Calculated properties

- defect chalcopyrite ZnGa$_2$S$_4$, based on the r2SCAN crystal structure: G0W0@r2SCAN theoretical band gap 4.0 eV
- Nb$_3$Se$_5$Cl$_7$ (P2$_1$/m), structure from r2SCAN with the rVV10 vdW correction: PBE0 (remark: it relaxed far from the starting structure) theoretical band gap 2.7 eV [experimental value: band gap 1.49 eV (monoclinic, 300 K)]
- monoclinic LaVO$_4$: MS2 theoretical band gap 3.9 eV [experimental value: band gap 3.5 eV (monoclinic monazite, powder)]
- Ba4B11O20F (Cmc21), on the r2SCAN structure: B3LYP theoretical band gap 7.0 eV
- SmScO$_3$ (Pnma): HSE06+D3 (remark: 4f levels left out) theoretical band gap 6.3 eV [experimental value: SmScO3 (Pnma): band gap 5.55 eV (film, ellipsometry)]
- Ir$_2$S$_3$ (Pbcn): r2SCAN meta-GGA theoretical band gap 1.1 eV
- chalcopyrite AgGaSe$_2$, based on the r2SCAN crystal structure: HSE06 hybrid DFT theoretical band gap 1.4 eV [experimental value: band gap 1.79 eV (single crystal, 80 K, optical absorption edge)]
- CaMg$_2$Bi$_2$ (P$\bar{3}$m1): SCAN theoretical band gap 0.6 eV